| Compound | Symmetry | System | experiment | Method | Remark | Volume per atom [A^3/atom] |
|---|---|---|---|---|---|---|
| SiH2Br2 | C2/c, No. 15 | under an applied pressure of 2 GPa | - | HSE06+D3 | - | 19.6 |
| SrY2Cl8 | P4/mmm | - | - | vdW-DF-C09 | - | 25.9 |
| Sc5AlN6 | P4/mmm, No. 123 | - | - | PET-OMat-S+D3(BJ) (machine-learned potential) | - | 10.8 |
| HfSn4Se10 | P-3m1, No. 164 | -4.5% [1-100] uniaxial strain | - | r²SCAN+D3(BJ) | - | 25.5 |
| barium metaantimonate | P-31m, No. 162 | - | volume 15.59 Å³/atom (294 K, diffraction) | PBEsol | - | 15.7 |
| Sr2CaGa2As4 | C2/m, No. 12 | biaxially strained by -1.2% in the (001) plane | - | r²SCAN | - | 24.9 |
| PdGeS | Pca2_1, No. 29 | biaxially strained by +0.75% in the (010) plane | - | optPBE-vdW | - | 18.1 |
| Hf2TiNiSi4 | Pmm2, No. 25 | - | - | PET-OMat-S (machine-learned potential) | - | 15.6 |
| Cu2CoI4 | Fmm2 | +2.25% biaxial strain in the (001) plane | - | MACE-MPA-0 (machine-learned potential) | - | 32.4 |
| HgCu3S3Te | P3m1 | - | - | MACE-MPA-0 (machine-learned potential) | - | 21.6 |
| B2 ScZn | Pm-3m, No. 221 | - | volume 18.80 Å³/atom (diffraction) | PBEsol | - | 18.0 |
| Nb6Si2BC | C2/m, No. 12 | - | - | PBEsol | - | 14.3 |
| potassium tetrachloroplumbate(II) | C2/m, No. 12 | biaxially strained by -1.6% in the (001) plane | - | r²SCAN | - | 30.7 |
| Pt2Pd3Cu | P4/mmm, No. 123 | -0.8% [100] uniaxial strain | - | r²SCAN | - | 14.4 |
| VMnIrRh | Pmmm, No. 47 | - | - | PBEsol | doubtful | 12.9 |
| Ba2SbTaO6 | R-3, No. 148 | under an applied pressure of 6 GPa | - | r²SCAN | - | 14.7 |
| Zr4V4SiGe3 | Pm, No. 6 | - | - | PBEsol | - | 16.3 |
| LuSeO3F | P-1, No. 2 | biaxially strained by -0.5% in the (001) plane | - | PET-OMat-S (machine-learned potential) | - | 16.0 |
| NbAg7 | Fm-3m, No. 225 | - | - | HISS | - | 17.9 |
| TaGe2 | Pnma | +1.5% uniaxial strain along [100] | unstrained TaGe2 (P6222): volume 15.79 Å³/atom (diffraction) | PET-OMAD-S (machine-learned potential) | - | 16.7 |
| V5Co | Cmmm | - | - | r²SCAN | - | 12.6 |
| Ge2C | C222_1, No. 20 | - | - | PBEsol | - | 14.2 |
| Rb2ZnGeSe4 | P4/nbm, No. 125 | - | - | r²SCAN | - | 28.5 |
| BaSrMg5Au5 | Pmmm, No. 47 | - | - | r²SCAN | - | 23.0 |